Calculated properties

SrTaO2N (Cc) by HSE => volume 13 Å³ per atom
cubic K2SnBr6 (Fm-3m) by HSEsol => magnetic moment 0.0 μB per atom
Ti2AlCsO6 (P-1) by r2SCAN+rVV10 => volume 14 Å³ per atom
Fe3Ni3O8 (R-3m) by derived from a Pourbaix diagram (r2SCAN+U, with tabulated energies of ions and oxides) => largest driving force per Ni atom to decompose in water at pH 14 from 0.6 to 1.5 V 0.26 eV